First-principles data

crystal  symmetry  method  remark  result  measured
double perovskite Gd2ZnTiO6  -  r2SCAN  without LO-TO splitting  highest Γ-point phonon frequency 689 cm⁻¹  -
Y3InO6  R-3  r2SCAN0  -  theoretical direct band gap 6.55 eV; ρ 5.56 g/cm^3; E_compound − E_competing phases 6 meV per atom  Y1.5In0.5O3 (alloy, Ia-3): band gap 4.7 eV (film, UV-vis transmission)